Calculated properties

With DFT (r2SCAN), we obtain for orthorhombic Ni3RuSi8 in Cmmm, #65 an electronic density of states near the Fermi level (within about 0.4 eV) of 0.206 states/eV per atom.
With DFT (r2SCAN), we obtain for orthorhombic AuNi5Zn6 in Pmmm, #47 (+0.5% uniaxial strain along [100]) an electronic density of states near the Fermi level (within about 0.4 eV) of 0.318 states/eV per atom.
Calculations on Co2GeO4 in Fd-3m with DFT-PBEsol yield an electronic density of states near the Fermi level (within about 0.4 eV) of 0.635 states/eV per atom, a spin polarization near the Fermi level of -96.47 % and a maximum site-projected spin moment of 2.568 μ_B. As measured, it has an ordered moment of 3 μB (for Co, roughly).
With DFT-PBE, we obtain for triclinic Hf3N4Nb in P-1, #2 (C2/m order with 42% unlike pairs) an electronic density of states near the Fermi level (within about 0.4 eV) of 0.308 states/eV per atom.
With LDA (VWN), we obtain for monoclinic GeNi4Si3Zr4 in Pm, #6 an electronic density of states near the Fermi level (within about 0.4 eV) of 0.487 states/eV per atom.
Calculations on monoclinic LiO4V2 in P21/m, #11 (-4.5% uniaxial strain along [001]) with PBE+rVV10L yield an electronic density of states near the Fermi level (within about 0.4 eV) of 0.516 states/eV per atom, a spin polarization near the Fermi level of 92.46 % and a maximum site-projected spin moment of 1.391 μ_B.
With DFT (LDA), we obtain for Ti2Ta in P3m1 an electronic density of states near the Fermi level (within about 0.4 eV) of 1.593 states/eV per atom.
With DFT-PBEsol, we obtain for trigonal Al3As2Ga3N3P in P31m, #157 (-2.4% biaxial strain in the (0001) plane) an electronic density of states near the Fermi level (within about 0.4 eV) of 0.141 states/eV per atom, an E_strained − E_unstrained of 12.48 meV/atom and a mean biaxial stress (tension positive) of -4.970 GPa.
With DFT (LDA), we obtain for LiMn2Te4 in Fd-3m (spins alternating (001) planes) an electronic density of states near the Fermi level (within about 0.4 eV) of 0.573 states/eV per atom and a maximum site-projected spin moment of 3.127 μ_B.
With DFT (r2SCAN), we obtain for trigonal CGe7Pb2Si6 in P3m1, #156 (at 1 GPa) an electronic density of states near the Fermi level (within about 0.4 eV) of 0.161 states/eV per atom.
With DFT-PBE, we obtain for monoclinic MgO2Sn in Cm, #8 (remark: doubtful) an electronic density of states near the Fermi level (within about 0.4 eV) of 0.137 states/eV per atom.
Calculations on trigonal HfN2Zr in P3m1, #156 with DFT-PBE yield an electronic density of states near the Fermi level (within about 0.4 eV) of 0.263 states/eV per atom.